Computed values

LiCd3 (Pm-3m, no. 221); DFT-r2SCAN; average volume per atom 19.9 Å3/atom
Cu5O2(AsO4)2 (P-1); r2SCAN+U; average volume per atom 11.6 Å3/atom
forsterite (Mg2SiO4); DFT-r2SCAN; average volume per atom 10.3 Å3/atom [experiment: volume = 10.33 Å³/atom (298 K, diffraction)]
Ba2CuWO6 (Cmc2_1, no. 36); r2SCAN+U; average volume per atom 14.1 Å3/atom [experiment: Ba2CuWO6 (I4/m): volume = 13.37 Å³/atom (diffraction)]